Computed values

Formula  Space group  Case  Functional  Remark  Calculated band gap [eV]  measured
PtS₂  #164  +1% equibiaxial strain in (0001)  r2SCAN+rVV10  doubtful: it relaxed to a cell whose proportions differ from the given one's by over 8%  0.79  unstrained PtS2 (P-3m1): band gap = 0.95 eV
Zr₂SrBaO₆  #38  -  PBEsol  -  3.21  -
Sn₂In₃Ag₃  #25  at 4 gigapascals  PBE  -  0.00  -
ZnMgO₂  #166  -  PBEsol  -  2.55  ZnMgO2 (alloy, P63mc): band gap = 4.5 eV (film)
Cs6O2BrI  P4/mmm  -  PBE  doubtful  0.32  -
Cu₂Mg₃O₄Cl₂  #139  at 12 gigapascals  r2SCAN  -  0.00  -
CSi₅N₈  #82  -1% uniaxial strain parallel to [001]  HSE06@PBE  -  3.69  -
24R-SiC  -  ε_biax = +3.6% in the (0001) plane, all other strains zero  LDA  -  1.48  unstrained SiC (24R, R3m): band gap = 2.73 eV (8 K, exciton energy gap)
NbLu₃O₇  #63  same cell size and shape as La₃NbO₇  HSE06@PBE  -  4.66  unstrained NbLu3O7 (alloy, Fm-3m): band gap = 3.8 eV (absorption edge in optical transmission)
Sn₃Ge₃N₈  #6  -  HSE06@PBE  -  1.93  -
Li₂Si₂O₅  #37  -  HSE06@PBE  -  7.08  -
2H-WSe₂  -  -  HSE06  -  1.44  band gap = 1.2 eV (n-type)
In₆Se₅S  -  ultrathin sheet, biaxially strained in plane by +1.2%  LDA  -  1.51  -
Sn₂Hf₂TeS₃Se₄  -  ultrathin sheet, biaxially strained in plane by -1%  PBEsol  -  0.00  -
Pb₂CuZr  #129  -  LDA  -  0.00  -
AlInN₂  #156  +0.75% uniaxial strain parallel to [11̄00]  HSE06@PBE  -  2.06  Al0.5In0.5N (alloy, wurtzite, P63mc): optical gap = 2.56 eV (film, sputtered on sapphire, degenerate n-type 10^20-10^21 cm-3, Burstein-Moss shifted)
Mo₄Se₇S  -  ultrathin sheet, biaxially strained in plane by +1%  HSE06@PBE  -  1.96  -
SnRu₃Nb₃GeSi₂  #6  -  rev-vdW-DF2  -  0.00  -
Lu2ScAlO6  P4/mmm  -  r2SCAN  -  3.23  -
α-PbCsI₃  -  -  LDA (VWN)  -  1.31  -
V₂NbHfO₈  #10  -  LDA  -  0.00  -
fluorite-type BiO₂  -  -  LDA  -  0.00  BiO2 (C2/c): optical gap = 2.0 eV (at an unstated temperature)
Bi₂AuAgBa₂  #187  -  r2SCAN  -  0.00  -
Ti₂ZrN₃  #71  -2% uniaxial strain parallel to [010]  PBE  -  0.00  -
double perovskite InAgCs₂Br₆  -  -  r2SCAN+D3(BJ)+SOC  -  0.70  optical gap = 2.36 eV (powder, diffuse reflectance)
hexagonal BN  -  -  HSE06  -  4.79  band gap = 6.4 eV (hexagonal, approximate)
Al₃In₅P₄As₄  #8  -  r2SCAN  -  1.14  -
PtZrP₂Br₂  #6  -  LDA  -  0.00  -
Li4Cu4PAs3  Amm2  -  PBEsol  -  0.00  -
Zr2GeSiO8  R3m  at 6 GPa  HSE06@PBE  -  6.36  -
YLaO₃  #156  -  B3LYP  -  5.95  -
W₂S₃Se  #156  -  PBEsol0  -  1.95  -